Computed values

## (010)-oriented La2YLuO6 surface (space group Cm), 7.6 Å film
DFT-PBE results
calculated smallest valence-to-conduction band gap at the same k-point: 2.805 eV

## Sb2STe2 (space group R3m)
r2SCAN+rVV10 results
calculated smallest valence-to-conduction band gap at the same k-point: 0.518 eV

## PtS, thin film exposing the (101) face, about 9 Å thick
HSE06@PBE results
calculated smallest valence-to-conduction band gap at the same k-point: 1.389 eV

## WSSe (space group R3m)
DFT-PBE results
calculated smallest valence-to-conduction band gap at the same k-point: 1.815 eV
lab value: WSSe (alloy, P63/mmc): optical gap = 1.77 eV (1 layer, micro-photoluminescence peak)

## SiO2, thin film exposing the (0001) face, about 7 Å thick, with S for the outermost O
HSE06@PBE results
calculated smallest valence-to-conduction band gap at the same k-point: 4.035 eV

## SiS2 (space group P42/nmc), 2D sheet, 4 layers
HSE06@PBE results
calculated smallest valence-to-conduction band gap at the same k-point: 3.056 eV

## zinc-blende ZnS (space group F-43m), (110) surface, 9.6 Å film
DFT (LDA) results
calculated smallest valence-to-conduction band gap at the same k-point: 2.137 eV
lab value: bulk ZnS (zinc blende, F-43m): band gap = 3.68 eV (direct, bulk)

## BaCO3 (space group R3m)
DFT (LDA) results
calculated smallest valence-to-conduction band gap at the same k-point: 4.293 eV